First-principles data

Crystal; Symmetry; Theory; Result; observed
CsPuBr6; R-3m; r²SCAN+U; "mean Bader basin volume (Cs) 40.5 Å³; mean Bader basin volume (Pu) 18.2 Å³; mean Bader basin volume (Br) 41.6 Å³"; -
KTl3Th2Te6; C2/m; r²SCAN+rVV10; "field gradient Vzz (K) 1.37 ×10²¹ V/m²; field gradient's asymmetry (K) 0.53; quadrupole coupling size (K) 2.00 MHz; highest NQR line (K) 1.05 MHz; field gradient Vzz (Th) -11.0 ×10²¹ V/m²; field gradient's asymmetry (Th) 0.60"; -
HgSe; Pmmn; r²SCAN+rVV10; "permittivity at 633 nm (ε1) 11; permittivity at 633 nm (ε2) 9.8"; -
InGaBi; I4mm; r²SCAN+rVV10; "interband ε2 (3 eV) 9.5; interband ε2 (5 eV) 2.2"; -
MgZrAl; P-62m; r2SCAN; "wavelength (dip in reflectance) 690 nm; reflectance (dip in reflectance) 54 %"; -
FePt4CuGa2; P4/mmm; r2SCAN; "width of hyperbolic range 0.00 eV; mean interband ε2 from 800 to 2500 nm 21"; -
schaurteite (Ca3Ge(SO4)2(OH)6·3H2O); -; r2SCAN; "quadrupole coupling size (Ge) 1.39 MHz; highest NQR line (Ge) 0.231 MHz; field gradient Vzz (S) 0.083 ×10²¹ V/m²; field gradient's asymmetry (S) 0.00; quadrupole coupling size (S) 0.138 MHz; highest NQR line (S) 0.069 MHz"; -
C10H11BrClNO3; P21; r²SCAN+rVV10; "hole mass (at 4° from c) 7.9 m_e; hole mass (along b) 10 m_e"; -
V2Fe5; I4/mmm; r2SCAN; "electrons per atom (filled shells, V 3d) 4.0; band centre from the Fermi level (filled shells, V 3d) -1.81 eV; electrons per atom (filled shells, Fe 3d) 6.8; band centre from the Fermi level (filled shells, Fe 3d) -2.41 eV"; -
K2NaHgF6; P21/c; r2SCAN; mean electron effective mass 9.10 m_e; -
V2GaC MAX phase; -; r2SCAN; "plasma frequency 4.01 eV; rms Fermi velocity 3.48 ×10⁵ m/s; resistivity times mean free path 11.8 ×10⁻¹⁶ Ω m²; lowest plasma frequency 2.85 eV; highest plasma frequency 4.48 eV; resistivity times mean free path along best axis 9.97 ×10⁻¹⁶ Ω m²"; -
InBr2Cl; C2; r²SCAN+rVV10; elastic constant (C46) -1.1 GPa; -
GaMoSbO6; P42nm; r2SCAN; "largest spin moment within a sphere 1.05 μB; best other order less best altermagnet -9.5 meV per magnetic atom"; -
Ce2Fe12Co5; R-3m; r²SCAN+SOC; "orbital moments (spins along c, Ce) -0.279 μB; orbital moments (spins along a, Ce) -0.308 μB"; -
Ba3Zn2Bi2Sb2; C2/m; r²SCAN+rVV10; "plasma frequency 1.36 eV; rms Fermi velocity 3.78 ×10⁵ m/s; resistivity times mean free path 107 ×10⁻¹⁶ Ω m²; lowest plasma frequency 0.47 eV; highest plasma frequency 1.81 eV; resistivity times mean free path along best axis 64.1 ×10⁻¹⁶ Ω m²"; -
KCdPuBr6; P-31c; r²SCAN+U; "field gradient Vzz (K) -0.27 ×10²¹ V/m²; field gradient's asymmetry (K) 0.35; quadrupole coupling size (K) 0.387 MHz; highest NQR line (K) 0.197 MHz; field gradient Vzz (Cd) -0.32 ×10²¹ V/m²; field gradient's asymmetry (Cd) 0.85"; -
Ca2CrPt4Ge3; P-4m2; r2SCAN; volume 18.5 Å³/atom; -
KLaIn2Br6; R3; r²SCAN+rVV10; mean electron effective mass 48.00 m_e; -
Sr2MgPaS5; Cmc21; r²SCAN shifted to the HSE06 gap; "refractive index at 589 nm (along a) 2.33; refractive index at 589 nm (along b) 2.31; refractive index at 589 nm (along c) 2.23"; -
Tl3LaY2Te6; C2/m; HSE06; "computed least direct gap 1.82 eV; computed band gap with spin-orbit coupling 1.00 eV; computed least direct gap with spin-orbit coupling 1.59 eV"; -
BaAg10In2; Fmmm; r2SCAN; "mean Bader basin volume (Ba) 25.9 Å³; mean Bader basin volume (Ag) 20.2 Å³; mean Bader basin volume (In) 20.2 Å³"; -
MgPd5Ag4; P4/mmm; r2SCAN; "mean Bader basin volume (Mg) 5.4 Å³; mean Bader basin volume (Pd) 18.2 Å³; mean Bader basin volume (Ag) 15.9 Å³"; -
YHfPt6; P4/mmm; r2SCAN; bulk modulus 214 GPa; -
Cd3AsCl3; Pnma; HSE06; "computed least direct gap 2.55 eV; computed band gap with spin-orbit coupling 2.46 eV"; -
Ti4AuC2Sb; P-6m2; r2SCAN; bulk modulus 158 GPa; -
SrHfSb2; R-3m; r²SCAN+rVV10; "width of hyperbolic range 0.00 eV; mean interband ε2 from 800 to 2500 nm 14"; -
MgAu3Zn; P21/m; r2SCAN; "electrons per atom (filled shells, Au 5d) 9.8; band centre from the Fermi level (filled shells, Au 5d) -4.85 eV; electrons per atom (filled shells, Zn 3d) 10; band centre from the Fermi level (filled shells, Zn 3d) -7.71 eV"; -
TiNbSn; Cmcm; r2SCAN; net magnetic moment 0.00 μB/atom; -
Ba2Zr3O8; C2/m; r²SCAN shifted to the HSE06 gap; "refractive index at 589 nm (at 3° from a) 1.89; refractive index at 589 nm (nearly perpendicular to the ab plane) 1.95; refractive index at 589 nm (along b) 1.96"; -
FeSe2; Cmce; r²SCAN+rVV10; volume 19.8 Å³/atom; FeSe2 (Pnnm): volume 16.52 Å³/atom (198 K, diffraction)
Ti2TaRu; P4/mmm; r2SCAN; "reflectance (450 nm) 59 %; reflectance (550 nm) 53 %; reflectance (633 nm) 55 %; reflectance (650 nm) 55 %"; -
TiCrC2; P63/mmc; r2SCAN; "mean Bader basin volume (Ti) 7.5 Å³; mean Bader basin volume (Cr) 7.9 Å³; mean Bader basin volume (C) 10.5 Å³"; -